{"compound": "PbGeSi2O8", "space_group": "Immm", "method": "r²SCAN", "formation enthalpy [eV per atom]": -1.95}
{"compound": "CaPbSSe", "space_group": "R3m", "method": "PBEsol", "formation enthalpy [eV per atom]": -1.31}
{"compound": "pyrite-type MgO2", "system": "-1.5% biaxial strain in the (001) plane, other dimensions held", "method": "MACE-MPA-0 (machine-learned potential)", "energy difference ΔE with respect to the unstrained lattice [meV/atom]": 3.798, "average in-plane stress (tensile positive) [GPa]": -4.221}
{"compound": "BaLu2O4", "space_group": "Fd-3m", "method": "r2SCAN+D3(BJ)-ATM", "low-frequency dielectric constant": 15.4}
{"compound": "NiAuBi2", "space_group": "P-3m1", "method": "HSE06", "mean atomic volume [Å³ per atom]": 22.3}
{"compound": "SiCO4", "space_group": "P1", "method": "r²SCAN", "remark": "doubtful", "orientationally averaged effective hole mass (harmonic average) [mₑ]": 4.040}
{"compound": "Mg2PbSe4", "space_group": "I-42m", "method": "r2SCAN+SOC", "mean atomic volume [Å³ per atom]": 29.4}
{"compound": "hexagonal TaB2", "method": "r²SCAN", "mean atomic volume [Å³ per atom]": 9.1, "measured": "volume = 8.93 Å³/atom (diffraction)"}
{"compound": "IrPd3In4", "space_group": "P4/mmm", "method": "MACE-MPA-0 (machine-learned potential)", "remark": "doubtful: it relaxed to a cell whose proportions differ from the given one's by over 8%", "mean atomic volume [Å³ per atom]": 17.6}
{"compound": "ordered Co3Si0.5Ge0.5", "space_group": "Fm-3m", "method": "HSE12s", "magnetic moment [μ_B/atom]": 1.26}
{"compound": "Hf2VW", "space_group": "Fm-3m", "method": "r²SCAN", "ρ_calc [g/cm3]": 13.29}
{"compound": "RaTe2", "space_group": "C2/c", "method": "PBEsol", "aggregate shear-wave velocity VS [km/s]": 1.260, "Debye temperature from elastic wave velocities [K]": 121.3}
{"compound": "BeCd2Te3", "space_group": "P3m1", "system": "on the lattice of BeZn2Te3", "method": "HISS+SOC", "calculated energy band gap [eV]": 2.13}
{"compound": "AuAgIn", "space_group": "P4/nmm", "method": "HSE06", "calculated energy band gap [eV]": 0.00}
{"compound": "BiSb3Te6", "space_group": "Cm", "method": "rVV10", "highest Γ-point phonon frequency of the simulation cell [cm⁻¹]": 154.6, "Bi2Te3–Sb2Te3 mixing energy (R3m endmembers as reference) [meV/atom]": 0.859}
{"compound": "Au2AgCuIn2", "space_group": "C2", "method": "PBEsol", "mean atomic volume [Å³ per atom]": 18.0}
{"compound": "ordered Sn0.375Ge0.25Si0.375", "space_group": "P3m1", "method": "LDA", "mean atomic volume [Å³ per atom]": 25.4}
{"compound": "Bi2S2BrI", "space_group": "Pmm2", "method": "r2SCAN+D3(BJ)", "remark": "without LO-TO splitting", "ω_max(Γ) [cm⁻¹]": 220}
{"compound": "CuAl3As2Se2", "space_group": "P-4m2", "method": "LDA", "CBM effective mass [mₑ]": 0.11}
{"compound": "Na2SiN2", "space_group": "C2/m", "system": "on the lattice of Na2CN2", "method": "GAM", "low-frequency dielectric constant": 10.2}
{"compound": "ZrCoAl5", "space_group": "P4/mmm", "method": "PBEsol+DMFT", "calculated energy band gap [eV]": 0.00}
{"compound": "TiW", "space_group": "Imma", "method": "PBEsol", "EPC constant λ": 0.587, "mean free path le of conduction electrons at 300 K [nm]": 3.808}
{"compound": "P2O2Te", "space_group": "I4/mmm", "method": "HSE06", "mean atomic volume [Å³ per atom]": 13.8}
{"compound": "Y2AlN3", "space_group": "Immm", "system": "+2.4% biaxial strain in the (010) plane", "method": "r²SCAN", "longest N–neighbour distance in the first coordination sphere [Å]": 2.510, "out-of-plane strain normal to (010) [%]": -1.696}
{"compound": "WO3", "space_group": "P4/nmm", "system": "-1.2% biaxial strain in the (100) plane", "method": "r²SCAN", "highest Γ-point phonon frequency of the simulation cell [cm⁻¹]": 1065, "energy difference ΔE with respect to the unstrained lattice [meV/atom]": 3.162, "average in-plane stress (tensile positive) [GPa]": -3.097}
{"compound": "La2Ru2Zn", "space_group": "Immm", "method": "HSE06", "formation enthalpy [eV per atom]": -0.28}
{"compound": "TiAl", "space_group": "Pm-3m", "system": "on the lattice of FeAl", "method": "HSE06", "DOS within ~0.2 eV of EF [states/eV per atom]": 0.421, "mean Fermi velocity ⟨vF⟩ [10⁵ m/s]": 6.128}
{"compound": "wulfenite (PbMoO4)", "space_group": "I41/a", "system": "at 3 GPa", "method": "PET-OMAD-S (machine-learned potential)", "mean atomic volume [Å³ per atom]": 14.1, "measured": "PbMoO4 (I41/a) at ambient pressure: volume = 14.90 Å³/atom (diffraction)"}
{"compound": "K3MgCoBiO6", "space_group": "C2", "method": "HSE06", "mean atomic volume [Å³ per atom]": 13.6}
{"compound": "WMo2S5Te", "space_group": "Cm", "method": "SCAN+rVV10", "orientationally averaged effective hole mass (harmonic average) [mₑ]": 0.898}
{"compound": "In2Al3PAs4", "space_group": "I-4m2", "system": "at 6 GPa", "method": "PBEsol", "lowest optical-branch frequency at the BZ center (negative for an imaginary mode) [cm⁻¹]": 40.46}
{"compound": "SrAu2AgZn2", "space_group": "P-3m1", "method": "HSE06", "remark": "doubtful: it includes the strain energy of another functional's geometry", "formation enthalpy [eV per atom]": -0.41}